{"compound": "Mg3HfAu4(110) surface", "space_group": "P4/mmm", "system": "11.4 Å thick layer", "method": "HISS", "calculated bandgap energy [eV]": 0.00}
{"compound": "Mg6RhBi2", "space_group": "P-62m", "method": "optB88-vdW", "remark": "doubtful", "density of electronic states g(E) within roughly 0.2 eV on either side of the Fermi level [states/eV per atom]": 0.291}
{"compound": "Ti2Mo3Si4", "space_group": "P21/c", "system": "In substituting for Si (next to 4 Mo, 1 Si and 4 Ti), 1 in 16", "method": "r2SCAN", "substitution energy E_sub [eV]": 2.07}
{"compound": "La2Cu3MnGe4", "space_group": "C222", "system": "In replacing Ge (In_Ge) (site 1 of 3), 1 in every 12 substituted", "method": "HISS", "remark": "doubtful", "total spin magnetic moment of the cell [Bohr magnetons]": 12.9}
{"compound": "Rh14CuAl", "space_group": "P4/mmm", "system": "neutral vacant Rh site (Va_Rh) (site 5 of 5), 32-atom cell, μ_i = μ_i(pure element)", "method": "vdW-DF3-opt1", "remark": "doubtful: it includes the strain energy of another functional's geometry", "energy of formation [eV]": 1.89}
{"compound": "La3Co(100) surface", "space_group": "Pnma", "system": "10.4 Å thick layer", "experiment": "bulk La3Co (Pnma): band gap 0 eV (a metal, no gap)", "method": "r2SCAN+SOC", "calculated bandgap energy [eV]": 0.00}
{"compound": "Ti2NbAl9", "space_group": "I4/mmm", "system": "vanadium replacing Ti, 1 in every 8 substituted", "method": "TM", "density of electronic states g(E) within roughly 0.4 eV on either side of the Fermi level [states/eV per atom]": 0.347}
{"compound": "Zr3Se4Te2", "space_group": "C2/m", "method": "rVV10", "K_0 [GPa]": 31}
{"compound": "Y5BSe4", "space_group": "I4/m", "system": "In replacing Y (In_Y) (next to 2 B and 4 Se), 1 in every 15 substituted", "method": "LDA", "remark": "doubtful: it includes the strain energy of another functional's geometry", "substitution energy E_sub [eV]": 3.78}
{"compound": "RbK2P", "space_group": "Fm-3m", "method": "LDA", "electron effective mass m* [m0]": 0.12}
{"compound": "CuIn(10-10) surface", "space_group": "P6/mmm", "system": "6.1 Å thick layer", "method": "PBEsol", "vacuum work function [eV]": 4.17}
{"compound": "TlHBr2(100) surface", "space_group": "I4/mcm", "system": "14.7 Å thick layer", "method": "LDA", "calculated minimum direct band gap [eV]": 2.681}
{"compound": "Pb2CGe", "space_group": "R3m", "method": "PBEsol", "density of electronic states g(E) within roughly 0.2 eV on either side of the Fermi level [states/eV per atom]": 0.259, "mean Fermi speed [10⁵ m/s]": 5.694}
{"compound": "In4GaAl2As7", "space_group": "P1", "method": "HSE06", "calculated widest band gap in the vicinity of the Fermi level [eV]": 1.157, "calculated HOMO-LUMO energy gap ΔE_HL [eV]": 1.157}
{"compound": "MgPtIn4", "space_group": "I4/mcm", "system": "Ni replacing Pt (Ni_Pt), 1 in every 4 substituted", "method": "r2SCAN", "density of electronic states g(E) within roughly 0.4 eV on either side of the Fermi level [states/eV per atom]": 0.371}
{"compound": "InClBr2", "space_group": "C2", "method": "HSE06+D3", "average interlayer spacing [Å]": 6.444}
{"compound": "Hf2PbC", "space_group": "P63/mmc", "system": "N substituting for C, 1 in 8", "method": "optB88-vdW", "remark": "doubtful: it includes the strain energy of another functional's geometry", "substitution energy E_sub [eV]": -1.16}
{"compound": "CaMg8Cu4", "space_group": "C2/m", "system": "neutral H interstitial, 26-atom cell, from the pure elements", "method": "PBEsol", "energy of formation [eV]": -0.39}
{"compound": "Mg2SeTe(11-20) surface", "space_group": "R-3m", "system": "8.0 Å thick layer", "method": "HSE06", "mean distance to the closest neighbouring atom [Å]": 2.613, "film thickness (nucleus to nucleus) [Å]": 6.913, "shortest interatomic distance [Å]": 2.539}
{"compound": "Ag4TeO4S", "space_group": "P213", "system": "I replacing S (I_S), 1 in every 4 substituted", "method": "HSE06", "calculated HOMO-LUMO energy gap ΔE_HL [eV]": 0.857, "total spin magnetic moment of the cell [Bohr magnetons]": 1, "maximum local spin moment [Bohr magnetons]": 0.287}
{"compound": "Ca2AuO2Br(11-20) surface", "space_group": "R-3m", "system": "7.5 Å thick layer", "method": "r2SCAN+D4", "E_surf [J/m2]": 0.82}
{"compound": "SrMoF6", "space_group": "C2", "method": "vdW-DF2", "maximum local spin moment [Bohr magnetons]": 1.674}
{"compound": "Cu3Zn", "space_group": "C2/m", "method": "vdW-DF-C09", "density of electronic states g(E) within roughly 0.4 eV on either side of the Fermi level [states/eV per atom]": 0.264}
{"compound": "BaCu2O2", "space_group": "I41/amd", "system": "Y replacing Ba (Y_Ba), 1 in every 6 substituted", "method": "PBEsol", "remark": "doubtful: it includes the strain energy of another functional's geometry", "substitution energy E_sub [eV]": -0.24}